Calculated properties

Task: estimate the GGA-PBEsol result for sodium germanate (Na2GeO3) (Cmc2_1, no. 36).
Answer: formation energy from the elements -1.9 eV per atom

Task: estimate the SevenNet-l3i5 (machine-learned potential) result for Ba2TaSnO6 (P4/mmm, no. 123).
Answer: G_Hill 63.94 GPa, Young's modulus E in the Hill approximation 161.0 GPa, C11 181.0 GPa, C12 66.64 GPa, C13 66.00 GPa and C33 253.7 GPa

Q: What does GGA-PBE give for AlGa3O6 (R3) (+1% biaxial strain in the (0001) plane)?
A: The mh* (harmonic average over directions) is 1.644 m_e, the E_strain is 2.758 meV/atom and the direction-averaged in-plane stress σip (positive for tension) is 4.467 GPa.

Q: What does GGA-PBEsol give for InGa3N4 (Pm)?
A: The average electron effective mass is 0.12 m_e.

Task: estimate the vdW-DF2 result for Ba3TiO5 (I4/mcm, no. 140) (-1% biaxial strain parallel to (110)) (remark: doubtful).
Answer: average electron effective mass 1.13 m_e

Q: What does GGA-PBEsol give for KLaHfPbO6 (F-43m, no. 216)?
A: The formation energy from the elements is -2.4 eV per atom.

Q: What does EAM (force field) give for TaW3Ag (Cm, no. 8) (uniaxial ε_[001] = +2%, ε⊥ = 0)?
A: The E_strain is 7.733 meV/atom and the stress along the uniaxial loading direction (positive for tension) is 7.124 GPa.

Q: What does GGA-PBEsol give for lanthanum copper oxysulfide (LaCuOS) (P4/nmm, no. 129) (+2% biaxial strain parallel to (001))?
A: The E_strain is 6.306 meV/atom and the direction-averaged in-plane stress σip (positive for tension) is 3.110 GPa.

Task: estimate the r2SCAN+rVV10 result for paraguanajuatite (bismuth(III) selenide).
Answer: cell volume per atom 29 Å³ per atom
In the lab, Bi2Se3 (R-3m) shows a volume of 28.38 Å³/atom (diffraction).

Task: estimate the DFT-LDA result for HfSi3O8 (P2, no. 3) (-0.75% biaxial strain parallel to (001)) (remark: doubtful).
Answer: mh* (harmonic average over directions) 1.944 m_e

Q: What does RPBE give for RuCo (Pm-3m, no. 221) (remark: doubtful: it includes the strain energy of another functional's geometry)?
A: The relative total energy (Pm phase taken as zero) is 152.1 meV/atom.

Q: What does PET-OMat-S (machine-learned potential) give for CoPt4Ni3Si8 (Pm, no. 6) (+0.8% uniaxial deformation along [001])?
A: The cell volume per atom is 14 Å³ per atom.

Q: What does GGA-PBEsol give for forsterite (magnesium orthosilicate) (-4.5% uniaxial deformation along [100])?
A: The average electron effective mass is 0.41 m_e.

Q: What does GGA-PBE give for Ga5AlN5P (P3m1)?
A: The unit-cell edge length a is 3.299 angstrom, the c lattice constant is 16.42 angstrom, the density is 5.113 g/cc, the mean nearest-neighbour distance is 2.002 angstrom, the shortest N–neighbor distance in the first coordination shell is 1.964 angstrom and the maximum distance from N to its first-shell neighbors is 2.003 angstrom.

Q: What does PBE+U give for MgFe11O16 (Pmm2, no. 25)?
A: The cell volume per atom is 11 Å³ per atom.

Q: What does DFT-LDA give for Pb2SnTiO6 (P4/mmm)?
A: The computed minimum direct energy gap is 1.741 eV.

Q: What does GGA-PBEsol give for Sn (Imma) (-1.5% biaxial strain in the (001) plane)?
A: The cell volume per atom is 26 Å³ per atom.
When unstrained Sn (I41/amd) is measured, the volume is 27.05 Å³/atom (diffraction).

Task: estimate the SevenNet-0+D3(BJ) (machine-learned potential) result for BiSb3Te6 (R3m, no. 160).
Answer: cell volume per atom 32 Å³ per atom

Q: What does r²SCAN give for tantalum(V) nitride (Ta3N5) (Imm2, no. 44) (-3% biaxial strain parallel to (001))?
A: The cell volume per atom is 11 Å³ per atom.
Experimentally, unstrained Ta3N5 (Cmcm) has a volume of 12.82 Å³/atom (diffraction).

Q: What does GLLB-SC give for Ga2SeS (P-6m2) (-2.4% biaxial strain in the (0001) plane)?
A: The computed minimum direct energy gap is 2.987 eV.

Task: estimate the DFT-LDA result for RuCo2Cu (Cm, no. 8) (+3% biaxial strain parallel to (100)).
Answer: density of states within about 0.2 eV of the Fermi energy 1.499 states/eV per atom, mean carrier speed at the Fermi energy 2.034 10⁵ m/s, spin polarisation near the Fermi level -28.51 % and highest spin magnetic moment among all atomic sites 1.510 Bohr magnetons

Q: What does SevenNet-l3i5 (machine-learned potential) give for ZrIr4Al (F-43m, no. 216)?
A: The formation energy from the elements is -0.5 eV per atom.

Q: What does GGA-PBE give for beta-silicon nitride (+3.6% uniaxial deformation along [1-100]) (remark: without LO-TO splitting)?
A: The highest Γ-point phonon frequency is 1009 cm^-1.
Measurements on unstrained Si3N4 (P63/m) find a highest zone-centre phonon of 1047 cm⁻¹ (Raman).

Q: What does r²SCAN give for titanium orthosilicate (TiSiO4) (P2_1, no. 4) (remark: doubtful)?
A: The average electron effective mass is 2.94 m_e.